First-principles data

Mg2RhAl (P63/mmc)
functional: HSE06
lowest zone-center optical phonon frequency (negative if imaginary): 93.51 1/cm

epsilon-Cu3Sn (Pmmn)
functional: HSE06
formation energy from the elements: -0.05 eV per atom
measured: formation enthalpy = -32.8 kJ/mol, or -0.085 eV/atom (orthorhombic Cu3Ti type)

hexagonal Mg3Y3RhAgCu (P-6)
functional: PET-MAD-S 1.6 (machine-learned potential)
formation energy from the elements: -0.42 eV per atom

AuCu (Pm-3m), +1.2% biaxial strain in the (001) plane
functional: PBEsol
electronic DOS in a window of about ±0.2 eV centered on the Fermi energy: 0.301 states/eV per atom
⟨vF⟩: 10.80 10⁵ m/s
mean in-plane stress σ∥ (positive = tensile): -0.340 GPa

trigonal Ga8TeSe4S3 (P3m1), under 2 GPa
functional: rev-vdW-DF2
atomic volume: 23.1 Å^3/atom

Co5NiIn6 (Cmmm)
functional: PET-OMat-S (machine-learned potential)
G_Hill: 40.46 GPa
isotropic Young's modulus in the Voigt–Reuss–Hill (VRH) scheme: 108.9 GPa
νH: 0.346
longitudinal wave speed cL in a polycrystal: 4.275 km/s
transverse wave speed cT in a polycrystalline solid: 2.074 km/s
Debye temperature from elastic wave velocities: 279.3 K

hexagonal Ti2PtAl3 (P6_3/mmc), (0001) in-plane biaxial strain of +3%
functional: PBEsol
electronic DOS in a window of about ±0.4 eV centered on the Fermi energy: 0.912 states/eV per atom
near-EF spin polarization: -9.44 %
max. atomic spin moment ms: 0.430 μ_B
E_strain: 20.29 meV per atom
mean in-plane stress σ∥ (positive = tensile): 6.551 GPa

NbAg4 (R-3m)
functional: PET-OMat-S (machine-learned potential)
G_Hill: 20.45 GPa
isotropic Young's modulus in the Voigt–Reuss–Hill (VRH) scheme: 57.38 GPa
c11: 133.4 GPa
c12: 99.33 GPa
c13: 67.35 GPa
c33: 153.8 GPa

tetragonal YCu4Al2 (I4/mmm)
functional: PET-MAD-S 1.6 (machine-learned potential)
B0: 109 GPa

monoclinic Pd2GeS6 (C2/m)
functional: r²SCAN+D3(BJ)
crystal density: 4.579 g/cm3
mean nearest-neighbor separation: 2.376 angstrom
unit cell dimension a: 14.76 angstrom
cell length b: 3.463 angstrom
lattice parameter c: 6.941 angstrom
interaxial angle β in the conventional cell: 102.4 deg

trigonal NbMo2SiC4 (P3m1), P3m1 ordering, 40% unlike pairs
functional: PET-OMat-S (machine-learned potential)
atomic volume: 12.6 Å^3/atom

tetragonal Na4SO5 (I4)
functional: PBEsol
atomic volume: 11.8 Å^3/atom

rhombohedral Mn7Co (R-3m)
functional: PBEsol
crystal density: 8.488 g/cm3
mean nearest-neighbor separation: 2.403 angstrom
unit cell dimension a: 3.944 angstrom
lattice parameter c: 19.32 angstrom
avg. NN distance at the Mn site (8 neighbors): 2.415 angstrom

monoclinic C5H11NO2 (P2_1/c), under 6 GPa
functional: r²SCAN+D3(BJ)
atomic volume: 6.5 Å^3/atom
measured: C5H11NO2 (P21/c) at ambient pressure: volume = 8.79 Å³/atom (100 K, diffraction)

orthorhombic silver aluminum selenide (Pna2_1)
functional: r²SCAN
atomic volume: 24.7 Å^3/atom
measured: AgAlSe2 (I-42d): volume = 23.83 Å³/atom (diffraction)

trigonal Mg2SiS4 (P-3m1)
functional: HSE06
computed energy band gap: 3.37 eV